DFT (PBEsol) gives BaSn2 (Fd-3m) a computed energy band gap of 0.00 eV.
DFT (r2SCAN) predicts that CaHfO3 (calcium hafnium oxide) (R3c) (remark: without LO-TO splitting) has a maximum zone-center phonon frequency (no LO-TO splitting) of 796 cm-1.
hybrid DFT (HSE06) gives YC2 (P6/mmm) an atomic volume of 9.7 Å³ per atom. In the lab, YC2 (I4/mmm) shows a volume of 13.95 Å³/atom (diffraction).
PET-OMat-S (machine-learned potential) predicts that CaMnO6SeSr (I-4) (remark: not the ground state; doubtful: the cell and its end members may not have kept one structure) has a ΔH_mix relative to Sr2MnSeO6 (I4/m) and Ca2MnSeO6 (I4/m) of 6.396 meV/atom.
hybrid DFT (HSE06) predicts that zircon O4ScV (at a pressure of 4 GPa) has a lowest zone-center optical phonon frequency (negative if imaginary) of 99.09 cm-1.
DFT (PBEsol) predicts that Bi2Ga3InP2 (Amm2) has an enthalpy of formation of -0.03 eV/atom.
DFT (r2SCAN) predicts that MnV2S4 (P-1) (remark: not the ground state) has an enthalpy of formation of -1.21 eV/atom.
hybrid DFT (HSE06) predicts that the Li-Ti-Rh-Pb compound LiTiRhPb (F-43m) (under uniaxial strain of +1% in the [001] direction) has a computed energy band gap of 1.44 eV.
hybrid DFT (HSE06) gives Mg2LaZnP3 (magnesium lanthanum zinc phosphide) (P63/mmc) a lowest zone-center optical phonon frequency (negative if imaginary) of 34.26 cm-1.
hybrid DFT (HSE06) predicts that Pb4Si3C (P3m1) (remark: without LO-TO splitting) has a maximum zone-center phonon frequency (no LO-TO splitting) of 494 cm-1.
PET-OMat-S (machine-learned potential) predicts that the Cr-Fe-Ir compound CrFeIr2 (I-4m2) has an enthalpy of formation of -0.14 eV/atom.
DFT (r2SCAN) gives AlBGa2N4 (P3m1) a hole effective mass mh* harmonically averaged over directions of 0.624 m₀.
PBE0 gives In2AlGa3P6 (indium aluminum gallium phosphide) (P1) a computed smallest direct gap of 2.981 eV.
hybrid DFT (HSE06) predicts that AlAsB2P2 (I-4m2) has a computed energy band gap of 1.35 eV.
MACE-MPA-0 (machine-learned potential) predicts that Zr2HfTi3O2 (zirconium hafnium titanium oxide) (Imm2) has an atomic volume of 15.6 Å³ per atom.
DFT (r2SCAN) gives MgCd3ZnTe5 (magnesium cadmium zinc telluride) (R3m) an electron effective mass m* of 0.12 m₀.
DFT-LDA gives Hg2Mg2SSe3 (P3m1) (biaxially strained by -1% in the (10-10) plane) (remark: doubtful: the gap is so narrow that the bands may be crossed or inverted) a computed smallest direct gap of 0.031 eV.
revPBE0 gives H2CdO2 (Cm) (+2% biaxial strain in the (001) plane) a computed energy band gap of 4.27 eV. Experimentally, H2CdO2 (P-3m1) has a band gap of 4.45 eV (nanostructure, 40 nm, optical absorption).
DFT (r2SCAN) gives Na2S4SbSc (P2/m) a S-site bond length averaged over the 6 nearest neighbours of 2.785 Å.
SOGGA gives the Au-Cu-Pd-Sn compound Au2CuPd2Sn (R3m) (fixed Au2CuIn2Sn cell) (remark: doubtful: a control may not isolate what it is meant to, or may not be quite as described) a mean density of states in a window of roughly ±0.2 eV centred on EF of 0.458 states/eV per atom.
optB86b-vdW gives Ir4N (iridium nitride) (Pm-3m) a mean density of states in a window of roughly ±0.2 eV centred on EF of 1.490 states/eV per atom, a shear modulus (VRH average) of 64.39 GPa, a Hill-averaged Young's modulus of 180.9 GPa, an elastic stiffness c11 of 490.7 GPa, an elastic stiffness c12 of 230.6 GPa and an elastic stiffness c44 of 38.55 GPa.
PET-OMAD-S (machine-learned potential) predicts that tetragonal KN3 (under uniaxial strain of -2% in the [100] direction) has an atomic volume of 16.0 Å³ per atom. When unstrained KN3 (I4/mcm) is measured, the volume is 16.62 Å³/atom (diffraction).
MACE-MPA-0 (machine-learned potential) predicts that Ba3SrTa2S9 (barium strontium tantalum sulfide) (P-3m1) has an elastic stiffness c44 of 16.31 GPa, a polycrystalline Poisson's ratio ν (Hill average) of 0.334, a polycrystalline longitudinal elastic wave velocity vl of 3.869 km/s, a vt (polycrystal) of 1.930 km/s and an elastic Debye temperature θD of 213.5 K.
hybrid DFT (HSE06) gives SSn7Te6 (R-3m) (remark: doubtful: the gap is so narrow that the bands may be crossed or inverted) a computed energy band gap of 0.11 eV.